dimagnesium silicate [Cmc21] / PBE0 / calculated smallest direct gap: 7.544 eV; vs experimental value: Mg2SiO4 (forsterite, Pnma): band gap = 7.8 eV
Mg6SnS8 [Fm-3m] / HSE06 hybrid DFT / calculated smallest direct gap: 2.451 eV / hole mass (harmonic mean over directions): 0.775 m_e
Ag2CO3 [P21/m], at 10 GPa / LAK / calculated smallest direct gap: 1.875 eV
NaLi2YAs2 [P-3m1] / TASK / mean electron mass: 0.47 m_e
VRh2Cu [Ama2] / r²SCAN+D3(BJ)-ATM+SOC / energy of formation: -0.3 eV/atom
W2Ti [Cmcm] / r2SCAN meta-GGA / calculated band gap: 0.0 eV
Ti4Ir [I4/m] / TM / density of states within about 0.2 eV of the Fermi level: 1.304 states/eV per atom
ordered CGe0.4Si0.6 [R3m] / DFT (PBEsol) / energy of formation: 0.5 eV/atom
KBaBiWO6 [F-43m] / DFT (PBEsol) (remark: without LO-TO splitting) / top optical phonon: 841 cm-1
SnFBr [C2/m] / vdW-DF (remark: without LO-TO splitting) / top optical phonon: 291 cm-1
ZrVNb2N4 [Pmm2] / r2SCAN meta-GGA / electron-phonon coupling constant λ: 0.649 / electrons' mean free path at 300 K: 2.673 nm
LaNiSi2 [R-3m], with the lattice vectors of SrNiSi2 / r²SCAN+rVV10 / density of states within about 0.2 eV of the Fermi level: 0.381 states/eV per atom / mean Fermi velocity: 5.703 10⁵ m/s / Drude plasma energy (mean over directions): 4.407 eV / Drude plasma energy (in the basal plane): 4.671 eV / Drude plasma energy (along c): 3.826 eV / resistivity times mean free path, ρλ (mean over directions): 15.51 10⁻¹⁶ Ω m²
Cs2TaOI4Br [I4mm] / r2SCAN meta-GGA (remark: doubtful) / hole mass (harmonic mean over directions): 0.807 m_e
HfZr2 [P6/mmm] / DFT (PBEsol) / energy of formation: 0.0 eV/atom
ordered Ga0.25Sc0.25In0.5N [Cmmm] / TM / volume: 12 Å³/atom
BaCa2O3 [Immm] / DFT (PBEsol) / volume: 16 Å³/atom
Ni7Cu [Fm-3m] / r²SCAN+rVV10 / net moment: 0.6 μB/atom
Nb2MoAu [P4/mmm] / HSE06 hybrid DFT / calculated band gap: 0.0 eV
ordered GeS0.4Se0.4Te0.2 [R3m] / PET-MAD-S 1.6 (machine-learned potential) / bulk modulus: 32 GPa
CuMnAs [P4/nmm], -2% (001) biaxial strain / DFT (PBEsol) (remark: not the ground state) / density of states within about 0.2 eV of the Fermi level: 0.631 states/eV per atom / spin polarisation near the Fermi level: -11.90 % / largest spin moment on one atom: 2.567 μB / energy relative to the unstrained cell: 5.383 meV/atom / mean in-plane stress, positive in tension: -3.317 GPa; vs experimental value: CuMnAs (tetragonal Cu2Sb type, P4/nmm): ordered moment = 3.6 μB (film, for Mn, 300 K, neutron diffraction)
Ba2CaAl2As4 [C2/m] / DFT (PBEsol) / energy of formation: -1.0 eV/atom
ordered Mg0.5Cd0.5O [C2/c] / DFT (PBEsol) / calculated band gap: 1.2 eV
Co2Pt [P-3m1] / DFT (PBEsol) / volume: 12 Å³/atom
Cu2IrHg [P4/mmm] / optB88-vdW / density of states within about 0.2 eV of the Fermi level: 0.546 states/eV per atom / mean Fermi velocity: 4.534 10⁵ m/s